Computed values

Task: estimate the rev-vdW-DF2 result for GeSc2S2Te2 in No. 25 (at 0.5 GPa) (remark: doubtful).
Answer: DOS within ~0.4 eV of E_F 0.119 states/eV per atom

Task: estimate the PBEsol result for Mn3FePt2 in No. 123.
Answer: total magnetic moment per atom 1.81 Bohr magnetons per atom

Task: estimate the PET-OMat-S (machine-learned potential) result for TlCoF3 in No. 123.
Answer: volume per atom 14.8 Å3/atom

Q: What does PBEsol give for Ti3InN in No. 221 (+2.4% biaxial strain in the (111) plane, other dimensions held)?
A: The strain energy is 17.05 meV/atom and the mean biaxial stress (tension positive) is 7.788 GPa.

Task: estimate the rev-vdW-DF2 result for Bi4Te4SeS in No. 10 (-2.25% uniaxial strain along [010]).
Answer: calculated E_g^dir 0.213 eV

Q: What does PBEsol+D3 give for CaCuBi in F-43m?
A: The DOS within ~0.2 eV of E_F is 0.071 states/eV per atom.

In experiments on SiO2 (P3221), the density is 2.65 g/cm³ (β-quartz (low-temperature, trigonal), 298 K) and a = 4.913, c = 5.405 Å (α-quartz).
Q: What does r2SCAN give for alpha-quartz silica?
A: The mass per unit volume is 2.637 g/cm3, the average nearest-neighbour interatomic distance is 1.612 Å, the lattice constant a is 4.920 Å, the cell length c is 5.415 Å and the minimum distance from Si to any other atom is 1.612 Å.

Task: estimate the MS-B86bl result for Pb2HgSnSe2S2 in Pm (remark: doubtful: it includes the strain energy of another functional's geometry).
Answer: formation energy from the elements -0.27 eV per atom

Q: What does WC give for RuCoNiSi6 in No. 44?
A: The DOS within ~0.2 eV of E_F is 0.346 states/eV per atom.

Experimentally, unstrained Ca3SnO (Pm-3m) has a volume of 22.59 Å³/atom (diffraction).
Q: What does SevenNet-l3i5 (machine-learned potential) give for antiperovskite Ca3SnO in No. 221 (-0.75% biaxial strain in the (110) plane)?
A: The volume per atom is 22.6 Å3/atom.

Q: What does SevenNet-l3i5 (machine-learned potential) give for Ta2CrMn in No. 225?
A: The volume per atom is 14.7 Å3/atom.

Q: What does LDA give for CsWSO6 in No. 149 (remark: doubtful: it includes the strain energy of another functional's geometry)?
A: The formation energy from the elements is -1.91 eV per atom.

Task: estimate the PBEsol result for Cs3RbO2 in No. 115.
Answer: reciprocal of the direction-averaged inverse hole effective mass 2.164 m_0

Q: What does PBEsol give for Sr2NI in R-3m?
A: The incompressibility is 47 GPa.

Q: What does MS1 give for V3WTi2C6 in No. 164 (on the lattice of Ta3WTi2C6)?
A: The DOS within ~0.4 eV of E_F is 0.497 states/eV per atom.

Task: estimate the r2SCAN result for TiNb5Ir2 in No. 115.
Answer: lattice constant a 5.127 Å, cell length c 5.111 Å, mass per unit volume 11.08 g/cm3 and average nearest-neighbour interatomic distance 2.630 Å